According to PBE, the (10-14) surface of O3-NaTiO2 (R-3m) has an E_surf of 0.56 J/m². According to r2SCAN, NaLi4Cl5 (R-3m) has an EST(h⁺) of 1.12 eV and a depth of the in-gap state of the self-trapped hole of 3.67 eV. At the VASP (PBEsol) level, GaSb, doped with 10^20.3 cm⁻³ Be, grown at 700 °C with anion share 1 shows a base-10 logarithm of the hole concentration per cm³ of 20.30 and a dopant supersaturation of -0.184 eV. At the r2SCAN+rVV10 level, LiBiF6 (R-3) shows a calculated E_gap of 3.69 eV. At the r2SCAN level, KCuSe (#194) shows a r2SCAN-calculated ε_inf of 6.56. According to r2SCAN+rVV10, bismuth orthoborate (#9) has a calculated E_gap of 3.90 eV. At the r2SCAN, under hydrostatic pressure level, LiAl₃O(BO₄)(BO₃) (#11) shows a bulk modulus B under hydrostatic conditions of 159 GPa. At the band alignment in G0W0 (on r2SCAN's bands) level, the (010) facet of ReO₃Br (#31) shows an ionization energy (G0W0) of 8.86 eV and a depth of the G0W0 conduction band minimum below the vacuum level at the most stable surface of 5.77 eV. According to PBE, YPb₃ (#221) has an E_form of -0.29 eV atom⁻¹. Experimentally, it has a formation enthalpy of -112.1 kJ/mol, or -0.2905 eV/atom (direct isoperibol calorimetry). According to PET-MAD, by classical dynamics, Ba₂CaH₆ (#189) (element: H, temperature: 600, vacancies: 2) has a log10 of the H tracer diffusion coefficient (or its upper bound) at 600 K with 2% H vacancies, from MD with a universal interatomic potential of -5.83 cm²/s, a log₁₀ σ_H (ionic, 600 K, 2% of H sites vacant, universal-potential MD, value or upper limit) of -0.64 S/cm and an activation energy of hydrogen self-diffusion with 2% vacancies on the hydrogen sublattice from molecular dynamics with a universal machine-learning interatomic potential of 0.40 eV. According to r2SCAN, the (001) face of silicon after addition of 1 carbon, 2 silicon and 2 hydrogen atoms (structure no. 819178) has an energy relative to the starting structure of -3.29 eV. According to PBE, the (001) facet of NiBe₂ (#139) (spin-unpolarized) has a WF of 3.64 eV. At the r2SCAN level, Mg2Ti2C (P-3m1) shows a volume per atom of 16.7 Å³ per atom. At the r2SCAN level, LaNi (#221) shows a crystallographic density Dx of 7.45 g/cm³, a ΔE vs. competing phases of 90 meV/atom, an energy of cohesion of 4.47 eV atom⁻¹ and an electronic DOS g(EF) of 0.77 per eV per atom. According to r2SCAN, RbCu6Sb2 (R-3m) has an E_form of -0.04 eV atom⁻¹. According to r2SCAN, UW₂Si₂C (#123) has a crystallographic density Dx of 12.02 g/cm³, a ΔE vs. competing phases of 25 meV/atom, an energy of cohesion of 6.70 eV atom⁻¹ and an electronic DOS g(EF) of 0.59 per eV per atom. At the r2SCAN+rVV10 level, CsTi₃Bi₂Sb₃ (#194) shows a magnetic moment per atom of 0.00 μB per atom. At the r2SCAN level, Sr₂Pd₂Cd (#71) shows an E_form of -0.61 eV atom⁻¹. At the VASP (PBEsol) level, Ta-doped WS₂ (10^17.1 cm⁻³) grown at 600 °C with an anion share of 0.3 shows a base-10 logarithm of the hole concentration per cm³ of 16.87, a log10 of the solubility limit in cm⁻³ of 20.67 and a dopant supersaturation of -1.26 eV. At the r2SCAN+rVV10 level, Tl₂BaXeSe₂ (#166) shows a volume per atom of 39.9 Å³ per atom. According to r2SCAN+rVV10, LiCuMgCl₄ (#74) has a volume per atom of 19.2 Å³ per atom. According to r2SCAN+rVV10, BaMg₂Sb₂ (#62) has a volume per atom of 31.4 Å³ per atom. Experimentally, BaMg2Sb2 (P-3m1) has a volume of 31.92 Å³/atom (diffraction). According to r2SCAN+rVV10, CaAlGeH (#156) has a calculated smallest direct gap of 1.57 eV. At the r2SCAN+rVV10 level, TlScO₂ (#166) shows a crystallographic density Dx of 8.11 g/cm³, a ΔE vs. competing phases of 91 meV/atom and an energy of cohesion of 5.68 eV atom⁻¹.